Computed values

- Bi2CrInO6 (R3, No. 146): BLYP net moment 0.30 μB/atom
- HfS4Sr2 (Pbam, No. 55), under uniaxial strain of -1% in the [010] direction: r²SCAN longest distance from S to its first shell of neighbours 2.640 Å, mean transverse strain 0.311 %
- AsB2N (P-4m2, No. 115): GGA-PBEsol volume 9.4 Å³/atom
- scheelite LuO4V: r²SCAN bulk modulus 165 GPa; vs experiment: LuO4V (I41/amd): bulk modulus 147 GPa (powder, high-pressure X-ray diffraction in methanol-ethanol)